Simulation summary

According to PBEsol+DMFT, the Cu_Sn defect (6-fold site) in O4Sn3 (P2_1/c, No. 14) (1 in 12) has a largest long-lived d-shell local moment in the paramagnetic state of 0.813 μ_B and an instantaneous d-shell moment (maximum over sites) of 0.945 μ_B.

At the r2SCAN+SOC level, a (11-20)-oriented surface of AgAuPt2Sc4 (R-3m, No. 166) (9.3 Å film) (remark: doubtful: it includes the strain energy of another functional's geometry) shows an E_surf of 1.25 J m⁻².

According to PET-OMat-S (machine-learned potential), a (100)-oriented surface of Co4CuNi8 (C2/m, No. 12) (7.7 Å film) has an E_surf of 2.56 J m⁻².

At the HISS level, a (001)-oriented surface of RhTi (Cmcm, No. 63) (8.5 Å film) shows a calculated electronic band gap of 0.00 eV. In experiments on bulk RhTi (phase not stated), the band gap is 0 eV (a metal, no gap).

According to DFT (r2SCAN), LiNbO3-type MgTiO3 (R3c) has a formation enthalpy of -3.27 eV/atom. In the lab, MgTiO3 (R-3) shows a formation enthalpy of -1570 kJ/mol (298 K, Kubaschewski's thermochemical tables).

According to DFT (r2SCAN), the Ag_Ti defect in ordered Hf0.5Ti0.5B2 (I-4m2, No. 119) (1 in 9) has a calculated HOMO-LUMO gap of 0.000 eV.

At the r2SCAN+SOC level, a (001)-oriented surface of CaCs4F5 (I4/m, No. 87) (4.5 Å film) (remark: doubtful) shows a N(E) within ~0.2 eV of E_F of 0.308 states/eV per atom.

At the hybrid DFT (HSE06) level, the Zn_Ge defect (6-fold site) in orthorhombic CaGe2O5 (1 in 8) shows a unit-cell parameter a of 7.340 Å, a lattice parameter b of 8.324 Å, a unit cell dimension c of 5.783 Å, an average distance from the dopant site to its 6 nearest neighbors of 1.999 Å and a volume change per atom of 1.721 %.

At the hybrid DFT (HSE06) level, the V_Sr^{×} defect in InSr2Zn7 (P-4m2, No. 115) (30-atom cell, from the pure elements) (remark: doubtful: it includes the strain energy of another functional's geometry) shows a defect formation energy of 3.00 eV.

According to DFT (LDA), the V_Sb^{×} defect (site 3 of 4) in Al2Ga5Sb7 (P1, No. 1) (28-atom cell, from the pure elements) (remark: doubtful: it includes the strain energy of another functional's geometry) has a defect formation energy of 3.44 eV.

According to DFT (PBEsol), the Mn_Ni defect in B2NiTi2 (P4/mbm, No. 127) (1 in 8) has a substitutional energy of -0.12 eV.

At the hybrid DFT (HSE06) level, the Ga_Cr defect in AlB2-type B2Cr (P6/mmm, No. 191) (1 in 8) (remark: doubtful: it includes the strain energy of another functional's geometry) shows a substitutional energy of 2.87 eV.

At the MS0 level, a neutral Co-on-Al antisite in CoAl2TeO8 (Cmmm) (24-atom cell, from the pure elements) (remark: doubtful: it includes the strain energy of another functional's geometry) shows a defect formation energy of 4.23 eV.

At the hybrid DFT (HSE06) level, FHN2Zn4 (F222, No. 22) shows a cell volume per atom of 10.9 Å³ per atom.

At the DFT (PBEsol) level, Ta2Co3Sn (P63/mmc) shows a cell volume per atom of 13.8 Å³ per atom.

At the HSE06+D3(BJ) level, a sheet of GeC (P2/m) (2 layers) shows a calculated E_g (direct) of 1.417 eV.

According to DFT (r2SCAN), a two-dimensional crystal of Mo3S2Se4 (Cm, No. 8) (1 layer) (remark: doubtful) has an E_vac − E_VBM of 5.51 eV.

At the DFT (PBEsol) level, Fe5Pd7 (C2/m, No. 12) shows a N(E) within ~0.4 eV of E_F of 0.863 states/eV per atom, a near-E_F spin polarization of -51.38 %, a Hill-averaged shear modulus G_H of 62.57 GPa, an E_Hill of 169.5 GPa, a maximum site-projected spin moment of 3.170 μ_B and a ν (Hill average) of 0.354.

At the hybrid DFT (HSE06) level, Co4Si6Ti5Zr (Amm2, No. 38) shows a cell volume per atom of 13.6 Å³ per atom.

According to DFT (r2SCAN), AlCu2Ti3 (P4/mmm, No. 123) has a unit-cell parameter a of 2.800 Å and a unit cell dimension c of 11.25 Å.

According to DFT (r2SCAN), the (100) surface of Ti3CN2 (P4/nmm) (9.0 Å film) has an average nearest-neighbor distance of 2.049 Å, a distance between the top and bottom atomic planes of the slab of 7.630 Å and a minimum atomic pair distance r_min of 1.992 Å.

According to DFT (PBEsol), WMn2 (P63/mmc) has a N(E) within ~0.4 eV of E_F of 1.254 states/eV per atom.

At the DFT (r2SCAN) level, In2GaAs2Sb (P1) shows a unit-cell parameter a of 4.321 Å, a lattice parameter b of 8.663 Å and a unit cell dimension c of 9.678 Å.

According to DFT (r2SCAN), As2Ca3P (P-62m, No. 189) has a unit-cell parameter a of 7.777 Å and a unit cell dimension c of 5.858 Å.

According to r2SCAN+SOC, a (110)-oriented surface of Mg2SrY (P4/mmm, No. 123) (13.9 Å film) has a calculated electronic band gap of 0.00 eV.

According to OFR2, O6Sc3V (R-3, No. 148) has a maximum site-projected spin moment of 1.756 μ_B.

According to DFT (PBEsol), the C_i^{×} defect in AlLaZn (C2/m, No. 12) (24-atom cell, from the pure elements) has a defect formation energy of 1.01 eV.

At the DFT (r2SCAN) level, a neutral F vacancy in Pb2Ti4O9F2 (C2/m) (34-atom cell) shows a mean outward relaxation of the nearest neighbours around the defect of 0.162 Å and a maximum displacement of a host atom from its unrelaxed position of 0.346 Å.

At the r2SCAN+rVV10 level, the Cr_Ge defect in stannite Cu2GeS4Zn (1 in 5) shows a total spin magnetic moment of the cell of 2 μ_B and a maximum site-projected spin moment of 2.319 μ_B.

At the DFT (LDA) level, a two-dimensional crystal of CuF3 (C2/m, No. 12) (2 layers) (remark: doubtful) shows a workfunction of 9.08 eV.

According to hybrid DFT (HSE06), a (100)-oriented surface of AgAuSc (P4/nmm, No. 129) (3.5 Å film) has a calculated electronic band gap of 0.00 eV.

According to hybrid DFT (HSE06), a thin (110)-oriented layer of AgAu8Pd2 (about 8 Å thick (on the ordered crystal's own axes)) has a N(E) within ~0.2 eV of E_F of 0.199 states/eV per atom.